Calculated properties

According to PW91, a 2D slab of VTe2 has a work function Φ of 4.6 eV.
According to GGA-PBEsol, trigonal Hg4TeSSe2 in P3m1, no. 156 (superlattice, 1/1 stacking) has a ρ of 7.886 g/cc, an average nearest-neighbour interatomic distance of 2.640 Å, a lattice parameter a of 4.364 Å, a c-axis length of 14.30 Å, a mean interatomic distance between sulfur and its 4 nearest neighbouring atoms of 2.601 Å and a mean interatomic distance between tellurium and its 4 nearest neighbouring atoms of 2.778 Å.
At the GGA-PBE level, Pt2GeSi in Pmc21 shows an E_f of -0.5 eV atom⁻¹.
At the GGA-PBE level, trigonal InGaN2 in P3m1, no. 156 shows a theoretical energy band gap of 0.4 eV. When In0.5Ga0.5N (alloy, wurtzite, P63mc) is measured, the band gap is 1.75 eV (film, 295 K, optical absorption).
At the PET-OMat-S (machine-learned potential) level, ZnMnSe2 in P3m1 shows a mean atomic volume of 25 Å³ per atom.
According to HSEsol, a 2D slab of BiSbTe3 (2L, θ = 180°, Te aligned over a deeper Te atom) (remark: doubtful) has a CBM depth below vacuum of 4.3 eV.
At the PW91 level, tetragonal Ca4AsPO in P4/mmm, no. 123 (superlattice, 2/2 stacking) (remark: doubtful: it includes the strain energy of another functional's geometry) shows an E_f of -1.8 eV atom⁻¹.
At the PBE+D3(BJ) level, a 2D slab of ZrTe2 (parallel bilayer, Te-on-Zr stacking) shows a work function Φ of 4.9 eV.
At the LDA level, monoclinic K4BrClI2 in Cm, no. 8 (superlattice, 1/1 stacking) shows a mean atomic volume of 34 Å³ per atom.
According to SCAN, monoclinic PdAuSn4Bi4 in C2, no. 5 (superlattice, 1/1 stacking) (remark: doubtful: it includes the strain energy of another functional's geometry) has an E_f of 0.0 eV atom⁻¹.
At the GGA-PBEsol level, CrFe in P4/mmm (3 + 3 superlattice) shows a theoretical energy band gap of 0.0 eV.
According to HSE06@PBE, a 2D slab of WSSe (bilayer, one layer rotated by 180°, Se directly above S) has a theoretical energy band gap of 1.7 eV.
According to PBE+D3(BJ), a 2D slab of NiClBr (bilayer, one layer rotated by 180°, Cl directly above Br) has a largest single-site spin moment (m_max) of 1.442 Bohr magnetons and an adhesion energy between the two layers of 0.169 J m⁻².
According to WC, γ′-NbCo3 has a density of states within about 0.4 eV of the Fermi energy of 1.079 states/eV per atom.
At the r²SCAN level, rutile VO2 shows a magnetization M of 0.3 μ_B/atom.
According to HSE, monoclinic Cd3ZnS2Se2 in Pm, no. 6 has a theoretical energy band gap of 1.6 eV.
According to GGA-PBE, orthorhombic In3AlP4 in Amm2, no. 38 has a harmonic mean of the directional hole effective masses of 0.176 m_0.
At the GGA-PBE level, trigonal Al2B2N2AsP in P3m1, no. 156 (superlattice, 2/2 stacking) shows a harmonic mean of the directional hole effective masses of 0.328 m_0.
According to HSE03, a sheet of InS has a theoretical energy band gap of 2.6 eV.
According to r²SCAN+D3(BJ), a sheet of Ga2SeS (two layers, turned 180°, S over a hollow) (remark: doubtful) has a VBM depth below vacuum of 5.7 eV.
According to GGA-PBEsol, triclinic ZrSnS3Te in P1, no. 1 (superlattice, 3/3 stacking) has a harmonic mean of the directional hole effective masses of 4.509 m_0.
At the GGA-PBEsol level, Ba2AsPBr2 in Pc (4 + 4 superlattice) shows a ρ of 4.628 g/cc, an average nearest-neighbour interatomic distance of 2.788 Å, a lattice parameter a of 9.370 Å, a unit-cell parameter b of 9.729 Å, a c-axis length of 9.880 Å and a lattice angle β of the conventional cell of 120.6 degrees.
According to r²SCAN, orthorhombic Sc2TaNbO8 in Cmmm, no. 65 (superlattice, 1/1 stacking) has a mean atomic volume of 12 Å³ per atom.
According to rSCAN, Pt in P63/mmc has a density of states within about 0.4 eV of the Fermi energy of 1.523 states/eV per atom.
According to HSE, a sheet of Sb2Se2Te (two layers, turned 180°, Se over Te) (remark: doubtful) has a CBM depth below vacuum of 4.1 eV.
According to LDA, a 2D slab of CoTe2 (parallel bilayer, Te-on-Co stacking) has a density of states within about 0.2 eV of the Fermi energy of 0.599 states/eV per atom.
At the RPBE+D3 level, a 2D slab of Bi2Te3 (parallel bilayer, Te-on-Bi stacking) shows a VBM depth below vacuum of 5.1 eV.
At the LDA level, a sheet of AsSbSe2Te (two layers, turned 180°, Se over Te) (remark: doubtful) shows a VBM depth below vacuum of 5.3 eV.
According to HSE06@PBE, a 2D slab of MoTe2 (bilayer, one layer rotated by 180°, Te at the hollow site) (remark: doubtful: the step to a band edge, which was taken from another method's bands, may not hold here) has a theoretical minimum vertical band gap of 1.670 eV.
According to GGA-PBEsol, hexagonal LiB in P63/mmc, no. 194 has a mean atomic volume of 11 Å³ per atom.
At the r²SCAN level, HgPbMg2Se4 in P3m1 (3 + 3 superlattice) shows a mean atomic volume of 30 Å³ per atom.
According to r²SCAN+rVV10, a 2D slab of C has a work function Φ of 4.3 eV.